Computed values

Formula  Space group  Functional  Calculated E_gap [eV]  lab value
tetragonal Cl5CsPb2  -  HSE06  4.79  optical gap = 4.46 eV (powder, diffuse reflectance onset)
Ga3PtY2  Fmmm, no. 69  r2SCAN  0.00  -